Computed values

r2SCAN+D3 gives carlinite (thallium(I) sulfide) a calculated bandgap of 1.15 eV. Experiment gives it a band gap of 1.12 eV (anti-CdI2-type superstructure, optical absorption).

optB86b-vdW gives Cs<sub>3</sub>Cu<sub>2</sub>I<sub>5</sub> in Pnma an average volume per atom of 41.3 Å³/atom. Measurements on it find a volume of 42.61 Å³/atom (diffraction).